Computed values

When wurtzite AlN (P6₃mc) is calculated with r2SCANh (remark: without LO-TO splitting), the ω_max(Γ) is 750 cm⁻¹. In experiments on AlN (F-43m), the highest zone-centre phonon is 646 cm⁻¹ (film, infrared spectroscopic ellipsometry).

We ran vdW-DF3-opt2 on Cu4O3 (I41/amd) and found that its formation energy per atom is -0.61 eV atom⁻¹.